crystal, symmetry, case, theory, remark, result, lab value
ordered Ga0.5Al0.5N, "P3m1, #156", -, "a calculation of effective masses (r2SCAN on HSE06's structure, without spin-orbit coupling)", -, holes' distance to the next band at their edge 0.00 eV, -
K2V3O8, P4bm, -, r2SCAN+U, -, calculated least direct gap 1.68 eV, "optical gap 0.5 eV (in the basal plane, ab-plane reflectance with Kramers-Kronig analysis)"
Pr4RuAg, "F-43m, #216", -, r2SCAN+rVV10, 4f levels left out, calculated band gap 0.00 eV, -
Fe2WO6, Pbcn, "element: O, face: (0 1 0), u: Fe 1", r2SCAN+U with 1 eV on Fe, -, energy of a vacancy of O in a face 3.02 eV, -